First-principles data

[r²SCAN+SOC] intermetallic Sc3VRu4 in No. 123, Mg dopant on a Sc site (14-fold site), 1 in every 12 substituted: mean density of states in a window of roughly ±0.4 eV centred on EF = 0.592 states/eV per atom
[r2SCAN] kotulskite (PdTe), (10-10) slab, d_slab = 14.4 Å: work function Φ = 4.93 eV
[PET-OMAD-S (machine-learned potential)] Ca2Zn4InGa3 in P-4m2, neutral Zn vacancy (site 1 of 3), 30-atom cell, from the pure elements: E_f = 1.23 eV
[r2SCAN] Nb2W3Si3C8 in No. 156, In dopant on a Nb site (site 1 of 2), 12.5% In substitution: mean density of states in a window of roughly ±0.4 eV centred on EF = 0.419 states/eV per atom
[HISS] Cd2Mn3O8 (cadmium manganese oxide) in No. 12, (110) slab, d_slab = 5.0 Å (remark: not the ground state): E_vac − E_VBM = 7.52 eV
[r2SCAN] intermetallic Pd5Al3 in No. 55: lattice parameter a = 5.377 Å, lattice parameter b = 10.51 Å, unit-cell edge length c = 4.046 Å [expt.: a = 5.35, b = 10.41, c = 4.03 Å (diffraction, on the paper's own axes)]
[r2SCAN] Y2AuCuSi2 in P-6m2, Ni substituting for Cu, 1 in 4: energy of substitution = -0.34 eV
[HSE06] intermetallic Ta3Mo5 in No. 229: volume per atom = 16.2 Å³ per atom
[r2SCAN] Ag2N2C2SO in No. 6 (remark: doubtful: it includes the strain energy of another functional's geometry): formation energy per atom = 0.00 eV per atom
[HSE06+D3(BJ)] TaWS3Se in No. 8, isolated sheet, thickness of 2 layers: calculated E_gap = 0.00 eV
[PBEsol] ordered Cs0.5RbKLi0.5Bi in No. 166 (remark: doubtful: the gap is so narrow that the bands may be inverted): hole effective mass (harmonic mean over directions) = 0.892 mₑ
[HSEsol+SOC] K2MoO2S2 (001) surface in No. 15, d_slab = 8.2 Å: calculated Eg (direct) = 3.509 eV
[r2SCAN] B4PAs2Sb in Pmm2, Si substituting for P, 1 in 8: energy of substitution = 0.99 eV
[PBEsol] BeHgZn2S4 (beryllium mercury zinc sulfide) in No. 160, Cd dopant on a Zn site (site 2 of 2), 1 in every 8 substituted: energy of substitution = 0.57 eV
[HSE06] MgVO3 (magnesium vanadium oxide) in No. 63, S dopant on an O site (2-fold site), 1 in every 24 substituted: calculated widest gap in the density of states around EF = 3.330 eV, calculated E_gap (HOMO-LUMO) = 3.330 eV, total spin moment per cell = 8 μB, maximum spin magnetic moment on a single atom = 0.938 μB
[PET-OMat-S (machine-learned potential)] CdZn2Te3 in Imm2: lowest zone-center optical phonon frequency (negative if imaginary) = 41.46 cm⁻¹